{"formula": "sodium yttrium oxide", "sg": "#166", "xc": "an estimate of Ce³⁺'s light (r2SCAN+U ΔSCF and a learned potential's force constants, scaled to measurement)", "est. Ce(III) 5d-to-4f transition energy in emission [eV]": 2.44}
{"formula": "double perovskite Sr2YSbO6", "xc": "an estimate of Ce³⁺'s light (r2SCAN+U ΔSCF and a learned potential's force constants, scaled to measurement)", "est. Ce(III) 5d-to-4f transition energy in emission [eV]": 2.59}
{"formula": "SrGaAlS4", "sg": "#70", "xc": "an estimate of Ce³⁺'s light (r2SCAN+U ΔSCF and a learned potential's force constants, scaled to measurement)", "est. Ce(III) 5d-to-4f transition energy in emission [eV]": 2.97}
{"formula": "Rb2CaH4", "sg": "#139", "xc": "an estimate of Ce³⁺'s light (PBEsol ΔSCF and a learned potential's force constants, scaled to measurement)", "est. Ce(III) 5d-to-4f transition energy in emission [eV]": 1.99}